How well do first-principles methods describe (C6H8N2)(C6Br2F4) (P-1)?

Volume. Measurements give 12.06 Å³/atom (106 K, diffraction). Calculations give 11.52 Å³/atom with r2SCAN+rVV10.